Computed values

We ran GGA-PBEsol on tetragonal NbRu2RhAl2 (P4mm) and found that its computed band gap is 0.00 eV.
When C49 HfGe2 (+0.75% biaxial strain in the (001) plane) is calculated with r2SCAN meta-GGA, the longest distance from Hf to its first shell of neighbours is 3.154 Å and the strain normal to the (001) plane is -0.513 %.
We ran HISS+SOC on tetragonal Hg3SeTe2 (I-4m2) (remark: doubtful: so small a gap may close between the k-points) and found that its computed band gap is 0.08 eV.
We ran WC on CsIrS2 (R-3m) and found that its formation energy is -0.74 eV/atom.
When monoclinic ordered Si0.5Sn0.25Ge0.25 (Cc) (-1% uniaxial strain along [001]) is calculated with HSE06 hybrid DFT, the computed smallest direct gap is 0.996 eV, the energy relative to the unstrained cell is 0.991 meV/atom and the uniaxial stress, positive in tension is -1.325 GPa.
Experimentally, OsO4 (C2) at ambient pressure has a volume of 16.43 Å³/atom (diffraction). When OsO4 (I-42m) (at 2 GPa) is calculated with HSE06+D3, the volume is 15.1 Å³/atom.
When VGaF6 (R-3) (+1.5% biaxial strain in the (0001) plane) is calculated with HSE12s, the lowest optical phonon at the zone centre (negative if imaginary) is 77.41 cm⁻¹.
Experiment gives TaPO5 (P21/c) a volume of 14.08 Å³/atom (diffraction). When tetragonal TaPO5 (P4/nmm) is calculated with HSE06 hybrid DFT, the volume is 11.9 Å³/atom.